{"compound": "PbPdF6", "space_group": "R-3m, rhombohedral", "method": "GW (G0W0@r2SCAN)", "calculated band gap Eg [eV]": 4.28}
{"compound": "L21 AlNi2Ta", "system": "(001)-plane biaxial strain: +1%", "method": "AM05", "atomic volume [Å3/atom]": 13.0}
{"compound": "Al2NP", "space_group": "R3m, rhombohedral", "system": "-4.5% biaxial strain in (0001), no Poisson relaxation", "method": "r2SCAN", "⟨dNN⟩ [angstrom]": 1.979, "minimum first-shell coordination distance d_min of P [angstrom]": 2.201, "maximum distance from P to its first-shell neighbors [angstrom]": 2.292}
{"compound": "Li3Tl2Br5", "space_group": "C2/m", "method": "PBEsol", "atomic volume [Å3/atom]": 26.6}
{"compound": "Al5Ru3", "space_group": "P-6m2, hexagonal", "method": "PBEsol", "atomic volume [Å3/atom]": 14.4}
{"compound": "CdBeO2", "space_group": "Pmn21, orthorhombic", "method": "evGW0@r2SCAN", "calculated smallest valence-to-conduction band gap at the same k-point [eV]": 3.008}
{"compound": "KAgTe", "space_group": "P-6m2", "method": "PBEsol", "min. optical phonon freq. at Γ (imag. as negative) [cm^-1]": 58.00}
{"compound": "rock-salt CaTe", "space_group": "Fm-3m, cubic", "system": "(001)-plane biaxial strain: -1.2%", "method": "GW (G0W0@PBE)", "calculated band gap Eg [eV]": 2.68, "experimental value": "unstrained CaTe (Fm-3m): optical gap = 4.1 eV"}
{"compound": "HfPd2In", "space_group": "Fm-3m", "method": "HSE06", "formation energy per atom [eV/atom]": -0.86}
{"compound": "Sc3Sn", "space_group": "P63/mmc", "method": "PBEsol+SOC", "density of states within about 0.2 eV of the Fermi energy [states/eV per atom]": 1.816}
{"compound": "Ru3LaSr2O9", "space_group": "P-3m1, trigonal", "method": "PBEsol", "atomic volume [Å3/atom]": 12.0}
{"compound": "LiCs2OCl", "space_group": "P4/mmm, tetragonal", "method": "HSE12s", "calculated smallest valence-to-conduction band gap at the same k-point [eV]": 3.580}
{"compound": "RbCsH4As2", "space_group": "Pm, monoclinic", "method": "B3PW91", "calculated smallest valence-to-conduction band gap at the same k-point [eV]": 2.803}
{"compound": "GaIn3Sc3N7", "space_group": "R3m, rhombohedral", "system": "(0001)-plane biaxial strain: -0.5%", "method": "r2SCAN", "atomic volume [Å3/atom]": 11.5}
{"compound": "SnAg", "space_group": "Pmma, orthorhombic", "system": "in the AgAl lattice", "method": "LDA (VWN)", "density of states within about 0.2 eV of the Fermi energy [states/eV per atom]": 0.307, "average Fermi velocity [10⁵ m/s]": 10.72}
{"compound": "ordered MgTe0.25Se0.75", "space_group": "P63mc, hexagonal", "method": "evGW@r2SCAN", "calculated band gap Eg [eV]": 4.08}
{"compound": "In2SbBi", "space_group": "I-42d, tetragonal", "method": "LDA", "formation energy per atom [eV/atom]": -0.05}
{"compound": "Ga3Ba2Si", "space_group": "P6/mmm, hexagonal", "method": "r2SCAN", "atomic volume [Å3/atom]": 27.8}
{"compound": "MgHg2Cd3S3Te3", "space_group": "P31m", "method": "r2SCAN", "formation energy per atom [eV/atom]": -0.60}
{"compound": "B3NP2", "space_group": "Imm2, orthorhombic", "system": "-3% [010] uniaxial strain", "method": "LDA", "calculated band gap Eg [eV]": 0.82}
{"compound": "Au2Nb5Hf", "space_group": "P-4m2, tetragonal", "method": "PET-OMAD-S (machine-learned potential)", "modulus of rigidity (Hill average) [GPa]": 61.24, "aggregate Young's modulus Y (VRH) [GPa]": 163.9, "highest phonon frequency at q = 0 for the cell used in the calculation [cm^-1]": 237.6, "energy of mixing ΔE_mix (reference states: Nb3Au and Hf3Au, both in space group Pm-3n) [meV/atom]": -6.871, "Hill-averaged Poisson ratio": 0.338, "polycrystalline P-wave velocity [km s⁻¹]": 4.538}
{"compound": "Zn3Cd4Se7", "space_group": "R3m, rhombohedral", "method": "PET-OMat-S (machine-learned potential)", "modulus of rigidity (Hill average) [GPa]": 19.16, "aggregate Young's modulus Y (VRH) [GPa]": 50.72, "c11 [GPa]": 75.78, "c12 [GPa]": 33.65, "c13 [GPa]": 30.97, "c33 [GPa]": 89.61}
{"compound": "In3As2Sb", "space_group": "P63mc", "method": "LDA", "formation energy per atom [eV/atom]": -0.15}
{"compound": "La4PAsBiSb", "space_group": "P2/m", "method": "rev-vdW-DF2", "density of states within about 0.2 eV of the Fermi energy [states/eV per atom]": 0.144}
{"compound": "Ge3Si2C", "space_group": "P3m1, trigonal", "system": "(10-10)-plane biaxial strain: +1%", "method": "HSE06", "density of states within about 0.2 eV of the Fermi energy [states/eV per atom]": 0.040, "E_strain [meV/atom]": 2.476, "average in-plane normal stress (+ tensile, − compressive) [GPa]": 2.176}
{"compound": "Pd2Rb3KH4", "space_group": "Amm2, orthorhombic", "system": "-0.8% [010] uniaxial strain", "method": "r2SCAN", "remark": "without LO-TO splitting", "highest phonon wavenumber at q = 0 (without LO–TO splitting) [cm^-1]": 1678}
{"compound": "Si5CGe4", "space_group": "R3m, rhombohedral", "method": "HSE06", "formation energy per atom [eV/atom]": 0.26}
{"compound": "LiAgSe", "space_group": "F-43m", "method": "SCAN0", "atomic volume [Å3/atom]": 19.3}
{"compound": "ScYRb2Se4", "space_group": "P2/m, monoclinic", "system": "-1.2% [001] uniaxial strain", "method": "r2SCAN", "static εr": 12.8}
{"compound": "SnTiHf2C4", "space_group": "P3m1, trigonal", "method": "r2SCAN", "remark": "doubtful", "hole effective mass (harmonic mean over directions) [mₑ]": 0.491}
{"compound": "SnMoO2", "space_group": "C2/m, monoclinic", "method": "LDA", "remark": "doubtful: it includes the strain energy of another functional's geometry", "formation energy per atom [eV/atom]": -1.23}
{"compound": "PdFe3C", "space_group": "Pm-3m, cubic", "method": "N12", "min. optical phonon freq. at Γ (imag. as negative) [cm^-1]": 126.2}